Calculated properties

MACE-MPA-0 (machine-learned potential) predicts that SrBiSbSnO6 in R3 (remark: doubtful: the cell is unstable against strain in DFT) has an elastic stiffness coefficient c44 of 2.99 GPa, a Poisson's ratio νH in the Hill approximation of 0.363, a polycrystalline longitudinal sound velocity of 2.582 km s⁻¹, a polycrystalline shear wave velocity of 1.199 km s⁻¹ and a Debye temperature ΘD from the average sound velocity of 155.6 K. HSE06+BSE predicts that AgAlSiSe4 in I-4 has an index of refraction n at a wavelength of 589 nm accounting for electron-hole attraction of 2.836. MS2 predicts that Ti6N in P-31m (+0.5% biaxial strain in the (0001) plane) has a D(E) averaged from about 0.2 eV below to about 0.2 eV above EF of 0.738 states/eV per atom. PET-OMat-S (machine-learned potential) predicts that Cd3Hg2Te5 in I-4m2 has a softest optical mode frequency at q = 0 (negative if unstable) of 23.03 cm^-1. As measured, As2Te3 (R-3m) has a highest zone-centre phonon of 198.3 cm⁻¹ (powder, 295 K, Raman scattering). r2SCAN+D3(BJ) predicts that beta-arsenic tritelluride in R-3m (remark: without LO-TO splitting) has an ω_max(Γ) of 207 cm^-1. HISS predicts that HfAu2Al in Fm-3m has a D(E) averaged from about 0.2 eV below to about 0.2 eV above EF of 0.238 states/eV per atom and a Fermi velocity averaged over the Fermi surface of 10.16 10⁵ m/s. PBEsol predicts that ScZrRh6 in P4/mmm has an E_f of -0.6 eV atom⁻¹. PBEsol gives Zr3HfAl8 in P3m1 a softest optical mode frequency at q = 0 (negative if unstable) of 110.1 cm^-1. SOGGA predicts that SrMgZn2Ge2 in P-3m1 (-2.4% biaxial strain in the (0001) plane) has a D(E) averaged from about 0.2 eV below to about 0.2 eV above EF of 0.177 states/eV per atom, a strain-induced change in total energy of 10.92 meV atom⁻¹ and an average in-plane stress (tensile positive) of -3.799 GPa. PBEsol predicts that BaPbZnO2Br2 in Cm has a volume of 23 Å³/atom. r2SCAN gives LaNiAgGa in R3m (on the lattice of LaNiCuGa) a softest optical mode frequency at q = 0 (negative if unstable) of 93.60 cm^-1. PBEsol predicts that ScGaZnO4 in R3m (+0.75% biaxial strain in the (0001) plane) has an ε(0) of 16. rVV10 predicts that In2Ga2S3Se in R3m (-1% biaxial strain in the (0001) plane) has a softest optical mode frequency at q = 0 (negative if unstable) of 20.13 cm^-1. DSH predicts that magnesium aluminum oxide spinel in Fd-3m (-3% biaxial strain in the (110) plane, other dimensions held) has a theoretical band-gap energy of 9.6 eV. HSE06 predicts that Mg5S3Se2 in Cm (+1.2% biaxial strain in the (001) plane) has a theoretical minimum direct band gap of 3.874 eV. optPBE-vdW gives In2AlSb3 in Cm a volume of 28 Å³/atom. r2SCAN gives Rh3AsP in I212121 (+2.4% biaxial strain in the (100) plane) a softest optical mode frequency at q = 0 (negative if unstable) of -80.09 cm^-1. HISS predicts that MgCd2S2Te in P3m1 has a volume of 27 Å³/atom. r2SCAN+SOC gives Ca2AuAg in P4/mmm a D(E) averaged from about 0.2 eV below to about 0.2 eV above EF of 0.643 states/eV per atom and a Fermi velocity averaged over the Fermi surface of 5.959 10⁵ m/s. HSE06 gives AgRhSe2 in R-3m (on the lattice of NaRhSe2) a theoretical band-gap energy of 0.7 eV. r2SCAN+D3(BJ)-ATM gives aluminium niobate in F-43m a softest optical mode frequency at q = 0 (negative if unstable) of 29.07 cm^-1, a mean high-frequency relative permittivity of 2.224, a static refractive index n(0) averaged over directions of 1.491 and a signed birefringence (nε − nω) of 0.000. EAM (force field) predicts that AgTi4 in I4/mmm (+1.5% shear strain between [100] and [001]) has a softest optical mode frequency at q = 0 (negative if unstable) of 82.24 cm^-1. PBEsol gives CdMg4S2Te3 in Cm a mean high-frequency relative permittivity of 5.660 and a static refractive index n(0) averaged over directions of 2.379. HSE06+D3(BJ) predicts that RbTaOBr4 in C2 (remark: doubtful) has a hole conductivity effective mass (directional harmonic mean) of 1.353 m0.